CeCoGe3, (100) film, about 11 Å thick, with Y for the outermost Ce by DFT-PBEsol -> magnetic moment per atom 0.0 μB/atom
Sc3Se2 (Pnma), Zr substituting for Sc (site 2 of 3), 1 in 24 by DFT-r2SCAN -> D(E) averaged from about 0.4 eV below to about 0.4 eV above EF 0.558 states/eV per atom
delafossite silver aluminium oxide (No. 166) by DD-r2SCANH -> theoretical width of the largest electronic gap close to EF 3.328 eV, theoretical HOMO-LUMO energy gap ΔEHL 3.328 eV [observed: band gap = 3.2 eV (3-layer polytype, powder, diffuse reflectance)]
Ba4SbTe2Br (I4/mmm), (100) surface, 10.3 Å film by MACE-MPA-0 (machine-learned potential) -> specific surface energy 0.2 J m-2